## AgCu2Sn4 (R-3m, No. 166)
HSE06 results
electronic DOS in a window of about ±0.2 eV centered on the Fermi energy: 0.333 states/eV per atom

## Ti2TaMoC3 (P-1), P-1 order with 80% unlike pairs
BEEF-vdW results
remark: doubtful: it includes the strain energy of another functional's geometry
E_f: -0.64 eV/atom

## Pb3SeTe2 (P-3m1, No. 164)
AM05 results
lowest zone-center optical phonon frequency (negative if imaginary): 39.12 1/cm

## AlN2Sc (C2/m, No. 12)
r²SCAN results
electron effective mass: 0.38 m_0

## SeTe4Zn5 (I-4m2, No. 119)
HSE06 results
computed Eg^dir: 2.038 eV

## BiS4Sb (P1, No. 1), P1-type order, 50% pairs of dissimilar atoms
B1WC results
remark: doubtful: it includes the strain energy of another functional's geometry
energy per atom referenced to the Cm atomic arrangement: 0.183 meV atom⁻¹

## C3Cr2NTi2 (R-3m, No. 166)
WC results
electronic DOS in a window of about ±0.2 eV centered on the Fermi energy: 0.461 states/eV per atom

## V3RuNi3Si5 (R3m)
r²SCAN results
net magnetic moment μ: 0.18 μB per atom

## Al3Mg3O14Si2Ta (P321, No. 150)
GGA-PBEsol results
E_f: -2.90 eV/atom

## BiO6Pb2Sc (R-3, No. 148), uniaxially strained by +1.5% along [0001]
optPBE-vdW results
orientationally averaged effective hole mass (harmonic average): 1.680 m_0

## Ag2S2SiTe2Zn (C2, No. 5)
HSE06 results
E_f: -0.37 eV/atom

## K2TaCl6 (Fm-3m)
r²SCAN+rVV10 results
electronic DOS in a window of about ±0.2 eV centered on the Fermi energy: 0.981 states/eV per atom

## C10F8 (P21/c, No. 14), pressurized to 1 GPa
r²SCAN+D3(BJ) results
volume: 11.2 Å3/atom
lab value: C10F8 (P21/c) at ambient pressure: volume = 11.76 Å³/atom (100 K, diffraction)

## AlNNd2O3 (I4mm, No. 107)
HSE12s results
maximum spin magnetic moment on a single atom: 2.855 μB

## AuCr2Ni (P4/mmm, No. 123), uniaxially strained by +2.4% along [110]
HSE06 results
computed Eg: 0.00 eV

## BrCsIRb (P4/mmm, No. 123)
PET-OMAD-S (machine-learned potential) results
lowest zone-center optical phonon frequency (negative if imaginary): 25.45 1/cm